DFT results

| crystal | symmetry | case | method | calculated band gap [eV] | lab value |
|---|---|---|---|---|---|
| Ge2SSe | Pmc21 | sheet, 2 layers | PBE0@PBE | 2.3 | bulk Ge2SSe (alloy, Pnma): band gap 1.38 eV (polarised absorption and photoreflectance) |
| monoclinic In$_3$Al$_2$P$_4$Sb(010) | Cm | t$_{film}$ = 4.1 Å | HSE06@PBE | 2.3 | - |